First-principles data

r²SCAN gives hexagonal Mn3Si [P6_3/mmc, #194] a volume of 12.6 Å³/atom. In the lab, Mn3Si (Fm-3m) shows a volume of 11.71 Å³/atom (diffraction).
r²SCAN gives triclinic CuPt2ScO6 [P-1, #2] a formation energy of -1.47 eV/atom.